Computed values

4Hc-tantalum diselenide, 2D slab, layer count 1
functional: LDA
workfunction: 5.65 eV
experimental value: TaSe2 (P63/mmc): work function 5.5 eV (film, 4 layers, in-situ ultraviolet photoemission)

Au2Cu3 [C2/m], (001) surface, 16.7 Å film
functional: PBEsol
workfunction: 4.73 eV

TaP [I41md], (110) surface, 4.7 Å film
functional: r2SCAN
workfunction: 4.61 eV

Ta3CN2 (010) [Amm2, No. 38], slab thickness = 4.5 Å
functional: PBEsol
workfunction: 4.65 eV

HfReSi [P-62m], (10-10) surface, 12.0 Å film
functional: PBEsol
workfunction: 4.30 eV

GeSSe [P3m1, No. 156], 2D slab, thickness of 4 layers
functional: PBE+D3
remark: doubtful
workfunction: 5.94 eV

FeCoPtNi [P4mm], (110) surface, 3.7 Å film
functional: r2SCAN
workfunction: 4.93 eV

Cs2ZrPAs (100) [Immm, No. 71], slab thickness = 10.4 Å
functional: optB88-vdW
workfunction: 3.07 eV

LiPd [P-6m2], (11-20) surface, 9.6 Å film
functional: PBE
workfunction: 3.43 eV

NbAl12 (001) [Im-3, No. 204], slab thickness = 11.4 Å
functional: PBEsol
workfunction: 4.17 eV

Nb2WMo2 (0001) [R-3m, No. 166], slab thickness = 4.6 Å
functional: PBEsol
workfunction: 3.67 eV

tantalum disulfide [R-3m, No. 166], 2D slab, layer count 1
functional: PBE+D3(BJ)
workfunction: 5.03 eV
experimental value: TaS2 (P63/mmc): work function 5.6 eV